Calculated properties

With GGA-PBEsol, we obtain for SrPbTi2O6 (Fm-3m) (+2% biaxial strain in the (001) plane, other dimensions held) a strain energy Es of 11.82 meV atom⁻¹ and an average in-plane stress (tensile positive) of 7.963 GPa.

Calculations on h-boron nitride with PBE0@PBE yield a calculated VBM–CBM gap of 5.6 eV. When it is measured, the band gap is 6.4 eV (hexagonal, approximate).

Calculations on Ta6Co7 μ phase (+2.25% shear strain between [11-20] and [1-100]) with EAM (force field) yield a strain energy Es of 1.296 meV atom⁻¹ and a shear stress of 1.328 GPa.

With SevenNet-l3i5 (machine-learned potential), we obtain for Mo2Co (Fm-3m) (remark: not the ground state) a cell volume per atom of 16 Å3/atom.

With r²SCAN, we obtain for TiHfCN (P4/mmm) (+2% biaxial strain in the (001) plane) a density of states within about 0.2 eV of the Fermi energy of 0.302 states/eV per atom, an average Fermi velocity of 6.643 10⁵ m/s, a strain energy Es of 15.36 meV atom⁻¹ and an average in-plane stress (tensile positive) of 10.66 GPa.

Calculations on ordered FeGe0.25Si0.75 (R3) (+3% biaxial strain in the (0001) plane) with r²SCAN yield a magnetization M of 0.6 μB per atom.

With EAM (force field), we obtain for TaAg (Cmmm) a cell volume per atom of 18 Å3/atom.

Calculations on a sheet of GeSe2 (on the lattice of TiSe2) with GGA-PBEsol (remark: doubtful) yield a density of states within about 0.2 eV of the Fermi energy of 0.348 states/eV per atom.

With PET-MAD-S 1.6 (machine-learned potential), we obtain for TaSi (I41md) a bulk modulus B of 166 GPa.

Calculations on HfZrSnO6 (P3m1) with SCAN (remark: doubtful: it includes the strain energy of another functional's geometry) yield a heat of formation of -3.1 eV atom⁻¹.

With GW (G₀W₀@PBE), we obtain for CsI (Fm-3m) (+3% biaxial strain in the (001) plane, other dimensions held) a calculated VBM–CBM gap of 5.9 eV. When unstrained CsI (CsCl type, Pm-3m) is measured, the band gap is 6.1 eV.

Calculations on MgLuIn3Ga3 (P-4m2) with GGA-PBEsol yield a density of states within about 0.2 eV of the Fermi energy of 0.440 states/eV per atom.

Calculations on Na5AuO2S (P4/mmm) (-0.8% biaxial strain in the (001) plane) with PBE0@PBE yield a calculated smallest valence-to-conduction band gap at the same k-point of 4.272 eV.

Calculations on InGaSe3 (R-3) with GGA-PBE yield a cell volume per atom of 24 Å3/atom.

With GGA-PBEsol, we obtain for Hf2Ti2VN5 (I4/mmm) (-1% biaxial strain in the (001) plane) a density of states within about 0.2 eV of the Fermi energy of 0.465 states/eV per atom, a strain energy Es of 4.687 meV atom⁻¹ and an average in-plane stress (tensile positive) of -7.486 GPa.

Calculations on LiMgPdAu (F-43m) with r²SCAN yield a heat of formation of -0.5 eV atom⁻¹.

Calculations on TiReGe (P-62m) with SevenNet-0 (machine-learned potential) yield a modulus of rigidity (Hill average) of 36.80 GPa, an E_VRH of 103.9 GPa, a second-order elastic constant C11 of 265.5 GPa, a second-order elastic constant C12 of 197.8 GPa, a second-order elastic constant C13 of 167.8 GPa and a second-order elastic constant C33 of 207.6 GPa.

With GGA-PBE, we obtain for rock-salt SrTe (Fm-3m) an ε(0) of 12.

With GGA-PBE, we obtain for CoFe3B4 (Pm) (-3.6% biaxial strain in the (010) plane) a magnetization M of 0.4 μB per atom.

With GGA-PBE, we obtain for Al3PAsSb (Cm) a heat of formation of -0.4 eV atom⁻¹.

With GGA-PBE, we obtain for NdFeSi (P4/nmm) a length of lattice vector a of 4.068 Å, a length of lattice vector c of 6.856 Å, a calculated density of 6.679 g/cc, an average distance from each atom to its closest neighbor of 2.539 Å, a shortest Nd–X distance (X in the first shell) of 2.957 Å and a first-shell Nd bond distance (max.) of 3.282 Å. When it is measured, a = 4.057, c = 6.893 Å (PbFCl type).

Calculations on Li6AsO5Cl (F-43m) (+2.25% biaxial strain in the (001) plane, other dimensions held) with rSCAN yield a strain energy Es of 4.802 meV atom⁻¹ and an average in-plane stress (tensile positive) of 2.914 GPa.

Calculations on ZrMoS4 (Cm) (on the lattice of TiMoS4) with r2SCAN+D3(BJ) yield a density of states within about 0.2 eV of the Fermi energy of 0.433 states/eV per atom.

Calculations on BAl2N3 (P3m1) with LDA (VWN) yield a calculated smallest valence-to-conduction band gap at the same k-point of 3.987 eV.

With PBE+D3(BJ), we obtain for trigonal tellurium (P3_121) (-0.75% biaxial strain in the (11-20) plane) a cell volume per atom of 32 Å3/atom. In experiments on unstrained Te (P3221), the volume is 33.77 Å³/atom (diffraction).

With GGA-PBEsol, we obtain for ordered ZnSn0.5Si0.5O3 (R3) (on the lattice of Zn2SnGeO6) an average distance from each atom to its closest neighbor of 1.901 Å and a mean distance between the silicon site and the 6 closest atoms of 1.846 Å.

With GGA-PBE, we obtain for GaAl2As3 (I-4m2) (+1% biaxial strain in the (001) plane) a strain energy Es of 1.483 meV atom⁻¹ and an average in-plane stress (tensile positive) of 1.030 GPa.

Calculations on ordered Sr0.5Ba0.5RuO3 (Fm-3m) (at 2 GPa) with GGA-PBE yield a density of states within about 0.2 eV of the Fermi energy of 0.499 states/eV per atom, a spin polarization near EF of 3.58 % and a maximum site-projected spin moment of 1.175 μ_B.

Calculations on SnGeSi4 (P3m1) with LDA (remark: without LO-TO splitting) yield a highest phonon wavenumber at q = 0 (without LO–TO splitting) of 478 cm-1.

Calculations on Ir4In5Ga3 (P-43m) with MACE-MPA-0 (machine-learned potential) (remark: without LO-TO splitting) yield a highest phonon wavenumber at q = 0 (without LO–TO splitting) of 182 cm-1.

With MACE-MPA-0 (machine-learned potential), we obtain for Zn3O2Se (Imm2) a lowest zone-centre optic mode frequency (negative when imaginary) of 83.22 cm-1.

Calculations on Al6P5As (P-4m2) (at 4 GPa) with PBE+D3(BJ) yield a calculated smallest valence-to-conduction band gap at the same k-point of 1.364 eV.